Simulation summary

MoBr3 (Pmmn) / HSEsol / μ_spin(Mo) 1.95 μB
K3Mo10O30 (C2/m) / HSE06+D3 / characteristic Debye temperature Θ 408 K; vs observed: K0.30MoO3 (alloy, C2/m): Debye temperature 320 K (calorimetric, low-temperature specific heat)
hexagonal FeGe (P6/mmm) / LDA / μ_spin(Fe) 1.25 μB; vs observed: ordered moment 1.67 μB (hexagonal, for Fe, 4.2 K)
rock-salt AgCl / optB88-vdW / longitudinal sound velocity 3.29 km s⁻¹ / S-wave velocity V_S 1.22 km s⁻¹ / characteristic Debye temperature Θ 145 K; vs observed: longitudinal speed of sound 3.114 km/s (rock salt, 295 K, Hill average of single-crystal elastic constants, ultrasonic pulse), transverse speed of sound 1.194 km/s (rock salt, 295 K, Hill average of single-crystal elastic constants, ultrasonic pulse), Debye temperature 183 K
AlN (F-43m) / HSEsol (remark: without LO-TO splitting) / highest Γ-point phonon frequency 673 1/cm; vs observed: AlN (F-43m): highest zone-centre phonon 646 cm⁻¹ (film, infrared spectroscopic ellipsometry)
monoclinic ZnWO4 / RPBE (remark: it relaxed far from the starting structure; the highest polar mode's) / TO phonon wavenumber at the Brillouin zone centre 860 1/cm
rock-salt YbSe (Fm-3m) / PBE0 / bulk modulus B 50 GPa; vs observed: bulk modulus 61 GPa (powder, high-pressure X-ray diffraction)
Ni3Sn4 (C2/m) / HSE06+D3 / C33 206 GPa / C44 87.4 GPa / C66 59.8 GPa